Calculated properties

At the r2SCAN (on a learned potential's structures, which DFT didn't relax again where its forces were small, with any size correction from that potential's own relaxations) level, Ca3MoO6 (space group No. 14) (ion: H, by: interstitial, directions: 1) shows a migration barrier for interstitial H along the easiest path of 0.6 eV.
In experiments on HfO2 (Fm-3m), the volume is 11.15 Å³/atom (diffraction). At the r²SCAN level, cubic hafnium oxide (space group No. 225) shows a volume of 10.8 Å³ per atom.
According to GGA-PBEsol, Nb7Ni6 mu phase has a shear modulus of 92 GPa and a Young's modulus of 242 GPa.
At the r²SCAN level, the (110) surface of Al2SiS (space group No. 122) shows an ionization energy of 5.31 eV.
At the r2SCAN+rVV10, averaged at 300 K level, nadorite (PbSbO2Cl) shows a mean hole mass of 1.58 mₑ.
At the r²SCAN level, Ti5Nb3 (space group No. 25) shows a volume of 17.7 Å³ per atom.
At the HSE06, as a correction to r2SCAN+rVV10 level, the (110) surface of SrSmAlO4 (space group I4mm) (remark: 4f levels left out) shows an ionisation energy by HSE06 of 6.97 eV and an electron affinity by HSE06 at the most stable face of 2.05 eV.
According to r²SCAN, the (001) surface of Sr3Ni2Ga3 (space group C2/m) (no spin) has a surface energy of 0.68 J/m².
According to r²SCAN, Sc5HfC4 (space group No. 12) has a shear modulus of 88 GPa and a Young's modulus of 212 GPa.
At the r²SCAN level, FeSc7W12O48 (space group No. 1) (remark: the magnetic order is undecided) shows a largest atomic moment of 3.97 μB, a magnetisation of 0.05 T and a lead of parallel spins over the best other order of 0.0 meV per magnetic atom.
According to r²SCAN, the (100) surface of Ti2NbZn (space group I4/mmm) has a surface energy of 1.98 J/m².
At the r²SCAN level, the (021) surface of Ca3Cu4 (space group No. 63) shows a work function of 2.73 eV.